At the DFT-PBE level, Hf3TiO8 [P2/m] (at 6 GPa) shows a volume of 12.0 Å³ per atom.

According to DFT (r2SCAN), calcite calcium carbonate (at 4 GPa) has a volume of 11.7 Å³ per atom. In the lab, CaCO3 (R-3c) at ambient pressure shows a volume of 12.24 Å³/atom (diffraction).

At the PET-MAD-S 1.6+D3(BJ) (machine-learned potential) level, HfPtS₄ [No. 10] shows a shear modulus (Hill average) of 24.31 GPa, a Young's modulus (Hill average) of 60.47 GPa and a Poisson's ratio (Hill average) of 0.244.

At the DFT-PBE level, LuNi2P2C [I4/mmm] shows a resistivity times mean free path, ρλ (along c) of 12.80 10⁻¹⁶ Ω m².

According to hybrid DFT (HSE06), NaFeN [No. 186] (+1% biaxial strain in the (10-10) plane) has a calculated smallest direct gap of 1.345 eV.

According to rigid-ion Morse (force field), GeSiO4 [Ima2] has a volume of 21.2 Å³ per atom.

At the PBE+D3(BJ) level, W2Se3Te [Imm2] (-0.5% biaxial strain in the (010) plane) (remark: doubtful) shows a mean electron effective mass of 0.42 electron masses.

According to PBE+D3, silver(I) sulfide [No. 224] has a lowest optical phonon at the zone centre (negative if imaginary) of 32.44 cm⁻¹.

According to DFT-PBEsol, Sc₂InN₃ [No. 12] (C2/m order with 44% unlike pairs) has a lattice constant a of 16.59 Å, a lattice constant b of 3.220 Å, a lattice constant c of 5.533 Å, a density of 5.857 g/cm³, a mean distance to the nearest neighbour of 2.233 Å and a β of the conventional cell of 108.8 °.

According to DFT-PBE, LiBiZr₂O₆ [No. 123] (remark: doubtful) has a hole mass (harmonic mean over directions) of 1.690 m_e.

According to DFT-PBEsol, a two-dimensional crystal of zirconium diselenide has an ionization potential of 5.52 eV.

According to DFT (r2SCAN), BaPbTi₂O₆ [No. 123] (on the lattice of SrPbTi2O6) (remark: doubtful) has a mean electron effective mass of 0.67 electron masses.

According to DFT-PBEsol, Ta₂NbSi₆ [No. 21] has a volume of 14.3 Å³ per atom.

According to DFT-PBEsol, Ba₃ZrTi₂O₉ [No. 99] (remark: doubtful) has a hole mass (harmonic mean over directions) of 1.201 m_e.

At the GFN1-xTB (tight binding) level, Al2PAs [R3m] (+1.5% biaxial strain in the (0001) plane) shows an energy relative to the unstrained cell of 4.211 meV/atom and a mean in-plane stress, positive in tension of 2.042 GPa.

At the optB88-vdW level, Mg₂Cd₄Se₃Te₃ [No. 156] shows a mean electron effective mass of 0.09 electron masses.